DFT results

[DFT (PBEsol)] trigonal TaNb2P3 in #156: volume = 19 Å³ per atom
[SevenNet-0+D3(BJ) (machine-learned potential)] monoclinic Mg4CdZnO6 in #10, P = 8 GPa: volume = 10 Å³ per atom
[Stillinger-Weber (force field)] trigonal CdZn2S2Te in #156, ε_biax = +1% in the (11-20) plane: volume = 24 Å³ per atom
[DFT (PBE)] trigonal ordered Ge0.75Si0.25 in #156, ε_biax = -0.75% in the (0001) plane: volume = 23 Å³ per atom
[PBE+SOC] rock salt HfN: volume = 12 Å³ per atom [measured: volume 11.53 Å³/atom (diffraction)]
[DFT (PBEsol)] Cd2PCl in R3m: volume = 27 Å³ per atom
[DFT (PBEsol)] hexagonal LiNbS2 in #187: volume = 16 Å³ per atom [measured: LiNbS2 (P63/mmc): volume 15.49 Å³/atom (diffraction)]
[DFT (PBEsol)] orthorhombic In6PNAs4 in #25, ε_biax = +2.4% in the (001) plane: volume = 26 Å³ per atom
[SevenNet-l3i5 (machine-learned potential)] rhombohedral HfNbCSi in #160: volume = 15 Å³ per atom
[DFT (PBE)] CuAu-ordered Ga0.5Al0.5As in #115, ε_biax = -0.5% in the (001) plane: volume = 24 Å³ per atom
[GFN1-xTB (tight binding)] rhombohedral CoNi3Si8 in #166, +1% [100] uniaxial strain: volume = 15 Å³ per atom
[PET-OMat-S (machine-learned potential)] monoclinic Ag2PdP2O7 in #15, ε_biax = +1% in the (010) plane: volume = 15 Å³ per atom [measured: unstrained Ag2PdP2O7 (C2/c): volume 13.71 Å³/atom (293 K, diffraction)]
[MACE-MPA-0 (machine-learned potential)] trigonal RuCo2Ni in #156: volume = 12 Å³ per atom
[DFT (PBE)] trigonal CrMoN2 in #156, P3m1 atomic arrangement with 19% mixed pairs: volume = 9 Å³ per atom
[DFT (PBE)] tetragonal CoPtNi6 in #123: volume = 12 Å³ per atom
[PET-OMat-S (machine-learned potential)] tetragonal CrMn2GaN in #123, ε_biax = -1% in the (001) plane: volume = 11 Å³ per atom
[DFT (PBE)] fcc Ir in Fm-3m: volume = 15 Å³ per atom [measured: volume 14.15 Å³/atom (diffraction)]
[optB88-vdW] monoclinic SnGe2O6 in #5, C2 atomic arrangement with 67% mixed pairs: volume = 14 Å³ per atom
[rigid-ion Morse (force field)] SnSiO4 in Pmn21: volume = 10 Å³ per atom
[DFT (PBEsol)] monoclinic ordered PbSnS1.2Te0.8 in #8: volume = 28 Å³ per atom
[DFT (PBE)] orthorhombic HfTa3NbC5 in #44, ε_biax = -0.75% in the (001) plane: volume = 11 Å³ per atom
[DFT (PBEsol)] rhombohedral La3Ir8Ag in #160, ε_biax = +0.75% in the (0001) plane: volume = 18 Å³ per atom
[PBE+D3(BJ)] WMoN2I2 in P-6m2, at 5 GPa: volume = 15 Å³ per atom
[GFN1-xTB (tight binding)] orthorhombic TaMo3Se8 in #44, ε_biax = +1% in the (010) plane: volume = 20 Å³ per atom